| formula | space group | case | method | remark | result | experiment |
|---|---|---|---|---|---|---|
| Cs2ZnSnTe4 | I-42m | - | PBEsol | - | elastic Debye temperature 128.0 K | - |
| BaAgAuSe2 | Cmme | - | PET-OMAD-S (machine-learned potential) | without LO-TO splitting | top optical phonon 229 cm-1 | - |
| GaAl2N3 | I-4m2 | +0.8% uniaxial deformation along [100] | r²SCAN | - | lowest optical phonon at the zone centre (negative if imaginary) 225.2 cm⁻¹; mean lattice thermal conductivity at 300 K 126.4 W/(m K); lattice thermal conductivity across the c axis at 300 K 148.2 W/(m K); mean lattice thermal conductivity at 300 K with a single isotope of each element 132.6 W/(m K) | - |
| Al4P3N | R3m | - | r²SCAN | without LO-TO splitting | top optical phonon 700 cm-1 | - |
| Hf4Se4TeS3 | P3m1 | - | evGW0@PBEsol | - | calculated band gap 1.11 eV | - |
| Lu3ScS8 | P1 | - | MACE-MPA-0 (machine-learned potential) | - | bulk modulus 77 GPa | - |
| Ag2ZnIn | I-4m2 | - | MACE-MPA-0 (machine-learned potential) | without LO-TO splitting | top optical phonon 135 cm-1 | - |
| InAl3PSb3 | R3m | - | B3PW91 | - | calculated smallest direct gap 1.338 eV | - |
| LiAg2Al3O6 | C2/m | - | PBEsol | - | static permittivity 10.6 | - |
| HfZr2Ru3 | P4/mmm | - | MACE-MPA-0 (machine-learned potential) | without LO-TO splitting | top optical phonon 241 cm-1 | - |
| Mg2HgZnSe4 | R3m | - | r²SCAN | without LO-TO splitting | top optical phonon 320 cm-1 | - |
| In3GaP2Sb2 | C2 | (100)-plane biaxial strain: +1% | r²SCAN | - | lattice constant a 13.46 Å; lattice constant b 6.194 Å; lattice constant c 6.182 Å; density 5.194 g/cm³; mean distance to the nearest neighbour 2.536 Å; shortest distance from Ga to its first shell of neighbours 2.399 Å | - |
| CaZn2P2 | P-3m1 | - | r²SCAN | - | volume 19.0 Å³/atom | volume 19.31 Å³/atom (diffraction) |
| PdPt7Si4 | I-42m | - | PBEsol | - | density of states within about 0.4 eV of the Fermi level 0.279 states/eV per atom | - |
| TiWN2 | I41/amd | - | HSE06 | doubtful: it includes the strain energy of another functional's geometry | energy of formation -0.78 eV/atom | - |
| NiLi7 | Fm-3m | - | HISS | - | volume 16.7 Å³/atom | - |
| PdP2 | C2/c | -0.8% uniaxial deformation along [001] | HSE06 | - | lattice constant a 6.890 Å; lattice constant b 5.842 Å; lattice constant c 5.812 Å; density 5.605 g/cm³; mean distance to the nearest neighbour 2.243 Å; shortest distance from P to its first shell of neighbours 2.201 Å | unstrained PdP2 (NiP2 type, C2/c): density 5.631 g/cm³ (calculated from the unit cell) |
| BaMgPd2Cd2 | P-3m1 | constrained to the BaMgPd2Zn2 lattice | r²SCAN | - | lowest optical phonon at the zone centre (negative if imaginary) 32.26 cm⁻¹ | - |
| chalcopyrite MgGeAs2 | - | - | HSE06 | - | energy of formation -0.35 eV/atom | - |
| Pb6SeTe5 | C2/m | - | PET-OMAD-S (machine-learned potential) | without LO-TO splitting | top optical phonon 109 cm-1 | - |
| CsKScBiTe4 | P2/m | - | PBEsol | - | volume 35.6 Å³/atom | - |
| Pb3W2N6 | I4/mmm | constrained to the Ca3W2N6 lattice | PBEsol | without LO-TO splitting | top optical phonon 891 cm-1 | - |
| MgCd2ZnSe4 | R3m | - | r²SCAN | - | mean electron mass 0.13 m_e | - |
| La2Hf2O7 | C2/m | - | r²SCAN | doubtful | hole mass (harmonic mean over directions) 1.769 m_e | - |
| LaCdSi2 | P-3m1 | - | PET-MAD-S 1.6 (machine-learned potential) | - | volume 23.4 Å³/atom | - |
| Rb2AuI | P4/mmm | - | HSE06 | - | calculated smallest direct gap 2.889 eV | - |
| cubic Hf3N4 | I-43d | +3% uniaxial strain along [110] | GW (G0W0 from r2SCAN) | - | calculated band gap 1.61 eV | unstrained Hf3N4 (I-43d): band gap 1.8 eV (at an unstated temperature, by x-ray absorption and emission) |
| CuGaCl4 | I-4 | - | HSE06 | - | density 2.686 g/cm³; mean distance to the nearest neighbour 2.221 Å; mean distance from the Cu site to its 4 nearest neighbours 2.356 Å | - |
| IrCd2 | Fm-3m | - | vdW-DF-C09 | - | volume 20.7 Å³/atom | - |
| Be2CdZnTe4 | P3m1 | - | PBEsol+U | - | lowest optical phonon at the zone centre (negative if imaginary) 27.70 cm⁻¹; mean electronic relative permittivity 8.059; long-wavelength refractive index (mean over directions) 2.839 | - |
| LiZrPdGa | F-43m | - | r²SCAN | - | volume 15.6 Å³/atom | - |
| MoSnS4 | I-4 | - | r²SCAN | doubtful: the gap is so narrow that the bands may be inverted | mean electron mass 0.33 m_e | - |